Within r²SCAN, CoCu₂Sr₂O₂Se₂ [#139] is found to have an energy of formation of -1.52 eV per atom.

chalcopyrite AgInS2 [I-42d] was studied in r²SCAN, where its bulk modulus equals 59 GPa. Experiment gives it a bulk modulus of 54.1 GPa (chalcopyrite).

Within r²SCAN, Fe₅Ge₂ [#12] is found to have a volume of 12.5 Å³ per atom.

Within r2SCAN+U, MnBaRbO₄ [#62] is found to have a bulk modulus of 54 GPa.

Bi₃CuHf₅ [#193] was studied in r²SCAN, where its density equals 13.79 g/cm³, its energy above competing phases equals 16 meV/atom, its cohesive energy equals 4.98 eV/atom and its states at Fermi level equals 0.43 per eV per atom.

CdGeP₂ chalcopyrite was studied in r2SCAN+rVV10, where its volume equals 22.2 Å³ per atom. When it is measured, the volume is 22.15 Å³/atom (diffraction).

InGd₃O₆ [#148] was studied in r²SCAN, where its energy of formation equals -3.26 eV per atom.

stannite-type InZn₂CuS₄ was studied in HSE, where its computed band gap equals 2.05 eV.

Ti2Ni-type CoHf₂ was studied in LDA, where its shear modulus equals 46 GPa and its Young's modulus equals 125 GPa.

Ca6NbO8 [Fm-3m] was studied in r²SCAN, where its density equals 3.58 g/cm³, its energy above competing phases equals 53 meV/atom and its cohesive energy equals 5.92 eV/atom.

Within derived from diffusion Monte Carlo on cohesion (with LDA's fixed nodes) and from the RPA on formation and cohesion (on r2SCAN's orbitals), BaAlBO₃F₂ [#176] is found to have a shortfall of the RPA's cohesive energy of 0.35 eV per atom.

C₁₃H₇NF₄ (001) [#2] was studied in r2SCAN+rVV10, where its surface energy equals 0.13 J/m².

orthorhombic perovskite RuCaO₃ was studied in r²SCAN, where its energy of formation equals -2.09 eV per atom.

Within GGA-PBEsol, LiNbO3-type SnMgO₃ is found to have a shear modulus of 90 GPa and a Young's modulus of 228 GPa.

MoWCa₂O₈ [#82] was studied in r²SCAN, where its volume equals 13.0 Å³ per atom.

Mg₄TeSe₂S [#121] was studied in r²SCAN, where its net moment equals 0.00 μB per atom.